{"compound": "La₂WN₃", "space_group": "Immm", "method": "r2SCAN meta-GGA", "average volume per atom [Å3/atom]": 15.9}
{"compound": "MnCoC", "space_group": "P2₁/c", "method": "r2SCAN meta-GGA", "average volume per atom [Å3/atom]": 9.7}
{"compound": "Sr5Mg4In4", "space_group": "I4/m", "method": "r2SCAN meta-GGA", "average volume per atom [Å3/atom]": 32.3}
{"compound": "Ca₂RhF₈", "space_group": "C2/m", "method": "r2SCAN meta-GGA", "average volume per atom [Å3/atom]": 13.4}
{"compound": "Ba₂SrSn₂Sb₄", "space_group": "C2/m", "method": "r2SCAN+rVV10", "average volume per atom [Å3/atom]": 35.3}
{"compound": "C₉H₈O", "space_group": "P2₁/c", "method": "r2SCAN+rVV10", "average volume per atom [Å3/atom]": 9.2}
{"compound": "TiV5Pt2", "space_group": "P-4m2", "method": "r2SCAN meta-GGA", "average volume per atom [Å3/atom]": 14.0}
{"compound": "Ba₁₂SrCa₆", "space_group": "R3̄", "method": "r2SCAN meta-GGA", "average volume per atom [Å3/atom]": 60.3}
{"compound": "Mn3CoAs4", "space_group": "P2/m", "method": "r2SCAN meta-GGA", "average volume per atom [Å3/atom]": 16.5}
{"compound": "ThIrSi3", "space_group": "I4mm", "method": "r2SCAN meta-GGA", "average volume per atom [Å3/atom]": 17.7}
{"compound": "ReP₂O₇", "space_group": "P2₁", "method": "r2SCAN meta-GGA", "average volume per atom [Å3/atom]": 13.3}
{"compound": "Cs2TiTe2Se", "space_group": "P-1", "method": "r2SCAN+rVV10", "average volume per atom [Å3/atom]": 43.2}
{"compound": "BaSrNp2O6", "space_group": "Cmmm", "method": "r2SCAN meta-GGA", "average volume per atom [Å3/atom]": 16.6}
{"compound": "TiNb₂Al", "space_group": "P4/mmm", "method": "r2SCAN meta-GGA", "average volume per atom [Å3/atom]": 17.1}
{"compound": "KTlPuCl₆", "space_group": "Cc", "method": "r2SCAN+U", "average volume per atom [Å3/atom]": 30.2}
{"compound": "Sc₂VMoO₆", "space_group": "R3", "method": "r2SCAN+U", "average volume per atom [Å3/atom]": 11.4}
{"compound": "AgAu₄Sn", "space_group": "C2/m", "method": "r2SCAN meta-GGA", "average volume per atom [Å3/atom]": 18.4}
{"compound": "Rb₃K₂CuAs₂", "space_group": "R3̄m", "method": "r2SCAN+rVV10", "average volume per atom [Å3/atom]": 31.8}
{"compound": "Zr₂(PO₄)₂(SeO₄)", "space_group": "Cc", "method": "r2SCAN meta-GGA", "average volume per atom [Å3/atom]": 15.8}
{"compound": "Zr₂MnIn", "space_group": "Pmma", "method": "r2SCAN meta-GGA", "average volume per atom [Å3/atom]": 20.7}
{"compound": "Hf₈Pd₃In", "space_group": "P4/mmm", "method": "r2SCAN meta-GGA", "average volume per atom [Å3/atom]": 20.0}
{"compound": "HfZr2Bi3", "space_group": "Cmcm", "method": "r2SCAN+rVV10", "average volume per atom [Å3/atom]": 24.8}
{"compound": "CaLa6In5", "space_group": "Immm", "method": "r2SCAN meta-GGA", "average volume per atom [Å3/atom]": 31.9}
{"compound": "La₂Y₂CSb₂", "space_group": "I4/mmm", "method": "r2SCAN+rVV10", "average volume per atom [Å3/atom]": 27.4}
{"compound": "LaRhC₂", "space_group": "Amm2", "method": "r2SCAN meta-GGA", "average volume per atom [Å3/atom]": 15.1}
{"compound": "LaPdTl", "space_group": "P6̄2m", "observed": "volume = 24.02 Å³/atom (diffraction)", "method": "r2SCAN meta-GGA", "average volume per atom [Å3/atom]": 24.6}
{"compound": "YTiPt₆", "space_group": "P4/mmm", "method": "r2SCAN meta-GGA", "average volume per atom [Å3/atom]": 16.1}
{"compound": "K7N12Cl", "space_group": "R-3", "method": "r2SCAN meta-GGA", "average volume per atom [Å3/atom]": 21.0}
{"compound": "Fr₂NaGdBr₆", "space_group": "Fm3̄m", "method": "r2SCAN+rVV10", "average volume per atom [Å3/atom]": 36.1}
{"compound": "C₈H₆N₂O₅W", "space_group": "P1̄", "observed": "volume = 12.31 Å³/atom (153 K, diffraction)", "method": "r2SCAN+rVV10", "average volume per atom [Å3/atom]": 11.7}
{"compound": "LiYb(CO3)2", "space_group": "C2/c", "method": "r2SCAN meta-GGA", "average volume per atom [Å3/atom]": 10.1}
{"compound": "FrAlCl₄", "space_group": "Pnma", "method": "r2SCAN+rVV10", "average volume per atom [Å3/atom]": 32.0}